V2AlC (R-3m)
functional: DFT-HSE06
formation enthalpy: -0.54 eV atom⁻¹
expt.: V2AlC (P63/mmc): formation enthalpy = -188 kJ/mol (give or take 0.037, at 298 K, from a reaction's equilibrium temperature)

Ta5WCN5 (P3m1)
functional: BEEF-vdW
formation enthalpy: -0.78 eV atom⁻¹

V4C3 (Cmmm)
functional: vdW-DF2
remark: doubtful: it includes the strain energy of another functional's geometry
formation enthalpy: -0.46 eV atom⁻¹

ZnAlNO (Pca21)
functional: DFT-PBEsol
formation enthalpy: -1.52 eV atom⁻¹

W3Rh5 (Amm2)
functional: N12
formation enthalpy: -0.20 eV atom⁻¹

Nb3Ru (Fm-3m)
functional: MACE-MPA-0 (machine-learned potential)
formation enthalpy: -0.22 eV atom⁻¹

RuCu2Ag (P3m1)
functional: MACE-MPA-0 (machine-learned potential)
formation enthalpy: 0.27 eV atom⁻¹

SnVTe4 (P-6m2)
functional: rVV10
formation enthalpy: -0.05 eV atom⁻¹

MgK2ZnH5F (I4mm)
functional: DFT-HSE06
formation enthalpy: -0.66 eV atom⁻¹

Cd6SSe5 (P3m1)
functional: r²SCAN+D3(BJ)
formation enthalpy: -0.75 eV atom⁻¹

La6CuAuGa4 (I4/mmm)
functional: PET-OMat-S (machine-learned potential)
formation enthalpy: -0.53 eV atom⁻¹

RbKLiRhH6 (P3m1)
functional: DFT-r2SCAN
formation enthalpy: -0.47 eV atom⁻¹

eta-Ti3N2
functional: DFT (LDA)
formation enthalpy: -1.86 eV atom⁻¹

Cs2KLa3Te6 (C2/m)
functional: DFT-r2SCAN
formation enthalpy: -1.76 eV atom⁻¹

CdSnZn2Te4 (C2/m)
functional: AM05
remark: doubtful: it includes the strain energy of another functional's geometry
formation enthalpy: -0.22 eV atom⁻¹

TaZr3 (Pmm2)
functional: DFT-r2SCAN
formation enthalpy: 0.14 eV atom⁻¹

CsZn4P3 (R-3m)
functional: PET-OMat-S+D3(BJ) (machine-learned potential)
formation enthalpy: -0.27 eV atom⁻¹

MgH2 (Fm-3m)
functional: DFT (LDA)
formation enthalpy: -0.21 eV atom⁻¹
expt.: MgH2 (rutile type, P42/mnm): formation enthalpy = -74.5 kJ/mol (298 K)

CaSc2Au3 (P4/mmm)
functional: DFT-r2SCAN
formation enthalpy: -0.86 eV atom⁻¹

Ti2YS (R3m)
functional: r²SCAN+SOC
formation enthalpy: -0.66 eV atom⁻¹

BaSrZnF6 (Imm2)
functional: PET-MAD-S 1.6 (machine-learned potential)
formation enthalpy: -3.55 eV atom⁻¹

Sr2PtAuN (P4/mmm)
functional: PET-OMat-S (machine-learned potential)
formation enthalpy: -0.74 eV atom⁻¹

Ag2Te2Se (C2/m)
functional: SCAN+rVV10
formation enthalpy: 0.02 eV atom⁻¹

Ba2Cu2Cd2S5 (C2/m)
functional: r²SCAN+rVV10
formation enthalpy: -1.31 eV atom⁻¹